Simulation summary

Crystal	Symmetry	Case	Theory	Remark	Result	lab value
WRe2SnTe8	Pm	-	PBE+D3(BJ)	-	density of states within about 0.4 eV of the Fermi energy 0.627 states/eV per atom	-
Pd$_2$Co$_2$SiGe	P$\bar{6}$m2, no. 187	-	DFT-PBEsol	not the ground state	ρ 9.433 g/cc; nearest-neighbor distance averaged over all atoms 2.429 Å; a-axis lattice constant 4.113 Å; c-axis length 5.185 Å; average of the 11 shortest interatomic distances from the Pd site 2.595 Å	-
NiPd	R$\bar{3}$m, no. 166	ε$_{biax}$ = -1.5% in the (0001) plane	DFT-PBE	-	density of states at the Fermi energy 1.669 states/eV per atom; Fermi-surface average of v$_F$ 2.933 10⁵ m/s; spin polarization P close to the Fermi level -81.34 %; max. atomic spin moment m$_s$ 0.852 Bohr magnetons; strain energy 6.482 meV atom⁻¹; half-trace of the in-plane stress tensor (compression negative) -5.353 GPa	-
Au$_2$Ti	I4/mmm, no. 139	-	MACE-MPA-0 (machine-learned potential)	-	volume 17.2 Å³/atom	volume = 16.74 Å³/atom (diffraction)